Computed values

In the lab, MoTe2 (P63/mmc) shows a = 3.519, c = 13.964 Å (2H, slightly Te-deficient, MoTe2-x with x 0.01-0.1) and a density of 7.7 g/cm³ (hexagonal, 298 K). With rev-vdW-DF2, we obtain for 2H-MoTe2 [P63/mmc] a unit cell dimension a of 3.534 Å, a c lattice constant of 14.06 Å, a D_calc of 7.667 g/cm^3, a mean NN distance of 2.731 Å, a shortest Te–neighbor distance in the first coordination shell of 2.731 Å and a distance from Te to its farthest first-shell neighbor of 2.731 Å.
With GGA-PBEsol, we obtain for orthorhombic Ti2N2S [No. 36] (at 2 GPa) a unit cell dimension a of 11.09 Å, a b of 5.790 Å, a c lattice constant of 5.217 Å, a D_calc of 3.090 g/cm^3, a mean NN distance of 1.960 Å and a shortest N–neighbor distance in the first coordination shell of 1.881 Å.
In the lab, unstrained TiO2 (rutile, P42/mnm) shows a = 4.594 Å and a density of 4.1 g/cm³ (powder). Calculations on rutile titania (-0.5% biaxial strain in the (001) plane) with GGA-PBEsol yield a unit cell dimension a of 4.571 Å, a c lattice constant of 2.952 Å, a D_calc of 4.299 g/cm^3, a mean NN distance of 1.945 Å, a shortest O–neighbor distance in the first coordination shell of 1.945 Å and a distance from O to its farthest first-shell neighbor of 1.966 Å.
Calculations on ZrTiS2Se2 [P3m1] (-4.5% biaxial strain in the (0001) plane) with PBE+D3(BJ) yield a unit cell dimension a of 3.399 Å, a c lattice constant of 11.80 Å, a D_calc of 5.077 g/cm^3, a mean NN distance of 2.498 Å, a shortest Zr–neighbor distance in the first coordination shell of 2.499 Å and a distance from Zr to its farthest first-shell neighbor of 2.650 Å.
With GGA-PBEsol, we obtain for a sheet of WMoTe4 a unit cell dimension a of 3.412 Å, a b of 6.258 Å, a mean NN distance of 2.720 Å, a separation of the outermost nuclei along the surface normal of 4.132 Å, a shortest Mo–neighbor distance in the first coordination shell of 2.682 Å and a distance from Mo to its farthest first-shell neighbor of 2.834 Å.
Calculations on tetragonal Fe5Pt3Ni2 [No. 123] (at 5 GPa) with GGA-PBEsol yield a unit cell dimension a of 2.608 Å, a c lattice constant of 17.87 Å, a D_calc of 13.41 g/cm^3, a mean NN distance of 2.523 Å, a shortest Fe–neighbor distance in the first coordination shell of 2.466 Å and a distance from Fe to its farthest first-shell neighbor of 2.639 Å.
With PBE+U, we obtain for triclinic Ti2V6AgO13 [No. 1] a unit cell dimension a of 6.556 Å, a b of 6.577 Å and a c lattice constant of 6.577 Å.
Calculations on tetragonal PbSrHf2O6 [No. 123] with GGA-PBEsol yield a unit cell dimension a of 4.119 Å, a c lattice constant of 8.241 Å, a D_calc of 8.883 g/cm^3, a mean NN distance of 2.226 Å and a minimum nearest-neighbour distance for Pb of 2.912 Å.
Calculations on Sr2ZrTiO6 [P4/mmm] with GGA-PBEsol yield a unit cell dimension a of 4.036 Å, a c lattice constant of 8.002 Å, a D_calc of 5.228 g/cm^3, a mean NN distance of 2.134 Å, a shortest Ti–neighbor distance in the first coordination shell of 1.907 Å and a distance from Ti to its farthest first-shell neighbor of 2.018 Å.
Calculations on rhombohedral GdNd8Ir6 [No. 148] with PBE+U yield a unit cell dimension a of 8.838 Å and a c lattice constant of 17.17 Å.
With GGA-PBEsol, we obtain for monoclinic LiMn2O3 [No. 15] (remark: not the ground state) a unit cell dimension a of 5.342 Å, a b of 8.527 Å, a c lattice constant of 9.788 Å, a D_calc of 4.933 g/cm^3, a mean NN distance of 1.989 Å and a lattice angle β of the conventional cell of 95.42 °.
Calculations on hexagonal ScIn2AlO6 [No. 187] with GGA-PBE yield a unit cell dimension a of 3.392 Å, a c lattice constant of 12.28 Å, a D_calc of 5.396 g/cm^3 and a mean NN distance of 2.021 Å.